First-principles data

Compound	Symmetry	Case	Functional	Remark	Result	observed
Cu3NbS3Se	#160	-	DFT-PBEsol	-	elastic constant C13 31.79 GPa; elastic constant C33 74.48 GPa; elastic constant C44 36.53 GPa; Poisson's ratio (Hill average) 0.241; longitudinal speed of sound in a polycrystal 4.192 km/s; transverse speed of sound in a polycrystal 2.448 km/s	-
gamma-molybdenum monocarbide	#187	under biaxial strain of -2% in the (0001) plane	DFT-PBEsol	without LO-TO splitting	highest zone-center phonon frequency 637 cm⁻¹	-
platinum ditelluride (PtTe2)	#164	-	WC	without LO-TO splitting	highest zone-center phonon frequency 173 cm⁻¹	-
Ga2SeTe	#166	under +1.5% shear between [11-20] and [1-100]	DFT-HSE06	-	calculated band gap 0.00 eV	GaTe0.5Se0.5 (alloy, monoclinic, C2/m): band gap 1.8 eV (nanostructure, photoluminescence)
CaGeP2	I-42d	-	DFT-HSE06	-	lowest optical phonon at the zone centre (negative if imaginary) 62.55 cm⁻¹	-
As2Ga4InN3	#160	-	DFT-r2SCAN	-	density 5.915 g/cm³; mean distance to the nearest neighbour 2.060 Å; lattice constant a 3.577 Å; lattice constant c 44.51 Å; mean distance from the N site to its 4 nearest neighbours 2.097 Å	-
wurtzite indium phosphide	#186	-2.4% uniaxial deformation along [11-20], cell otherwise fixed	DFT-HSE06	-	calculated band gap 1.46 eV	InP (P63mc): band gap 1.42 eV (nanostructure, 300 K, photoluminescence)
Au3GaSr2	#25	-	DFT-r2SCAN	without LO-TO splitting	highest zone-center phonon frequency 190 cm⁻¹	-
layered perovskite F4MgRb2	-	-	MACE-MPA-0 (machine-learned potential)	without LO-TO splitting	highest zone-center phonon frequency 401 cm⁻¹	-
ZrNbP2	R3m	-	MACE-MPA-0 (machine-learned potential)	-	bulk modulus 109 GPa	-
LiHfPtIn	F-43m	-	DFT-r2SCAN	-	mean lattice thermal conductivity at 300 K 10.33 W/(m K); mean lattice thermal conductivity at 300 K with a single isotope of each element 10.50 W/(m K)	-
O8ScV2Y	#82	under biaxial strain of +0.75% in the (001) plane	DFT-PBEsol	-	energy relative to the unstrained cell 1.131 meV/atom; mean in-plane stress, positive in tension 2.179 GPa	-
BeCd2SeTe2	#44	-	DFT-HSE06	-	calculated smallest direct gap 1.729 eV	-
iron(III) tantalate (FeTaO4)	#119	under biaxial strain of -3.6% in the (001) plane	DFT-PBEsol	doubtful: the result may have an error that comes from the set-up or the analysis	largest spin moment on one atom 3.540 μB	unstrained FeTaO4 (P42/mnm): ordered moment 2.96 μB (for Fe, 77 K)
In4Rb	#139	-	DFT-HSE06	-	calculated band gap 0.00 eV	-
Au2MgSiTe4	#82	-	DFT-HSE06	-	calculated smallest direct gap 0.924 eV; hole mass (harmonic mean over directions) 0.228 m_e	-
CoIn2Pd2	#156	-	PET-OMat-S (machine-learned potential)	-	bulk modulus 100 GPa	-
MoNb	#227	-	r²SCAN-L	-	calculated band gap 0.00 eV	-
Mg2Se5Zn3	#160	-	PET-MAD-S 1.6 (machine-learned potential)	without LO-TO splitting	highest zone-center phonon frequency 334 cm⁻¹	-
S2TeY2	#164	-	MACE-MPA-0 (machine-learned potential)	-	volume 26.9 Å³ per atom	-
SSeSnSr	#25	-	DFT-PBEsol	-	volume 27.3 Å³ per atom	-
MoSSe3Sn	#156	-	r²SCAN-L	-	density of states within about 0.2 eV of the Fermi level 0.345 states/eV per atom	-
wurtz-stannite Ag2CdS4Si	-	-	DFT-HSE06	-	lowest optical phonon at the zone centre (negative if imaginary) 35.09 cm⁻¹	-
AgSbSn2	P4/mmm	-	DFT-PBEsol	-	bulk modulus 66 GPa	-
SnPb5C4Ge2	P1	-	rev-vdW-DF2	-	density of states within about 0.4 eV of the Fermi level 0.185 states/eV per atom	-
NPS2Y4	#10	-	DFT-PBEsol	-	formation energy -1.93 eV per atom	-
SiWZr	#189	-	DFT-HSE06	-	calculated band gap 0.00 eV	-
HfO6Pb2Zr	#44	-	DFT-HSE06	-	calculated smallest direct gap 3.212 eV	-
CsRbTe	#216	-	PET-OMAD-S (machine-learned potential)	-	shear modulus (Hill average) 4.58 GPa; Young's modulus (Hill average) 12.14 GPa; energy relative to the P4/nmm structure 5.29 meV/atom; Poisson's ratio (Hill average) 0.325; longitudinal speed of sound in a polycrystal 2.221 km/s; transverse speed of sound in a polycrystal 1.131 km/s	-
dicobalt silicide (Co2Si)	#194	-	PET-OMat-S (machine-learned potential)	without LO-TO splitting	highest zone-center phonon frequency 409 cm⁻¹	-
InS6Y3	#146	-	DFT-r2SCAN	-	formation energy -1.99 eV per atom	-
HfPtSe6Zr	#156	-	r²SCAN+rVV10	without LO-TO splitting	highest zone-center phonon frequency 267 cm⁻¹	-